Calculations on ordered InP0.75Sb0.25 [I-42m, no. 121] with r2SCAN yield a ΔHf of -0.31 eV per atom. Calculations on ScSb2O4Cl [P4/mmm, no. 123] with PBEsol yield a long-wavelength index of refraction (isotropic average) of 2.583. With PBEsol, we obtain for CsKMg2Sb2 [P4mm] a ΔHf of -0.60 eV per atom. With rVV10, we obtain for Nb3VSe10 [Pm, no. 6] a ΔHf of -0.45 eV per atom. With HSE06, we obtain for ordered Mg0.2Zn0.8Te [I-4m2, no. 119] (remark: doubtful: it includes the strain energy of another functional's geometry) a ΔHf of -0.70 eV per atom. Calculations on half-Heusler ZrPdSn with r2SCAN (remark: doubtful: two programs disagree under PBEsol) yield an average volume per atom of 21.5 Å^3/atom. Experiment gives it a volume of 21.05 Å³/atom (diffraction). Calculations on SrS2 [Immm, no. 71] with PBEsol yield a calculated lowest direct band-gap energy E_dir of 1.490 eV. Calculations on Sc3InN4 [Pmmm] with LDA yield a ΔHf of -1.74 eV per atom. Calculations on Cs2Au2HfSe3S [P1, no. 1] with r2SCAN yield a min. optical phonon freq. at Γ (imag. as negative) of 15.42 cm-1, a mean electronic dielectric constant ε∞ of 5.510 and a long-wavelength index of refraction (isotropic average) of 2.347. Calculations on Ta2Mn3Be [R-3m, no. 166] with LDA (remark: doubtful: it includes the strain energy of another functional's geometry) yield a ΔHf of -0.26 eV per atom. Calculations on Zr2Si3C5 [Imm2, no. 44] with PBEsol yield a min. optical phonon freq. at Γ (imag. as negative) of 124.5 cm-1. Calculations on Li2PbGeSe3S [Cm, no. 8] with GW (G0W0@r2SCAN) (remark: doubtful: the result may have an error that comes from the set-up or the analysis) yield a calculated bandgap of 2.64 eV. With HSEsol, we obtain for Nb7V [I4/mmm] a calculated bandgap of 0.00 eV. With LDA, we obtain for Ru2AlSi [Fm-3m, no. 225] (+1% uniaxial strain along [110]) a calculated bandgap of 0.00 eV. Calculations on ordered In0.8Al0.2P [I-4m2, no. 119] with LDA yield a hole effective mass mh* harmonically averaged over directions of 0.162 mₑ. Calculations on K3Ga3SeS2Te3 [P1, no. 1] with HSE06+D3(BJ) (remark: doubtful) yield a calculated bandgap of 0.71 eV. Calculations on ordered In0.5Al0.5P0.5Sb0.5 [R3m, no. 160] (-2.4% biaxial strain in the (0001) plane) with r2SCAN yield an average volume per atom of 26.3 Å^3/atom. Calculations on WMo2S5Se [P3m1, no. 156] with HSE06+D3(BJ) yield a calculated bandgap of 0.97 eV. Calculations on MgAgI3 [R-3, no. 148] with PBEsol+D3(BJ) (remark: doubtful: it includes the strain energy of another functional's geometry) yield a ΔHf of -0.98 eV per atom. Calculations on ordered In0.75Al0.25As [P3m1, no. 156] (on the lattice of In3AlP4) with HISS+SOC yield a calculated bandgap of 1.81 eV. Calculations on SiGe3 [R3m] (+1.5% biaxial strain in the (0001) plane) with r2SCAN50 yield a calculated bandgap of 2.77 eV. With r2SCAN, we obtain for Tl2GeS [I-42d] a length of lattice vector a of 6.168 Å, a c lattice constant of 12.77 Å, a density ρ of 7.022 g/cc and an average nearest-neighbor distance ⟨dNN⟩ of 2.682 Å. Calculations on OsGe [P213, no. 198] with r2SCAN yield a min. optical phonon freq. at Γ (imag. as negative) of 99.56 cm-1. With PBEsol+D3(BJ), we obtain for CO2 [P42/mnm, no. 136] (at 4 GPa) a min. optical phonon freq. at Γ (imag. as negative) of 153.2 cm-1.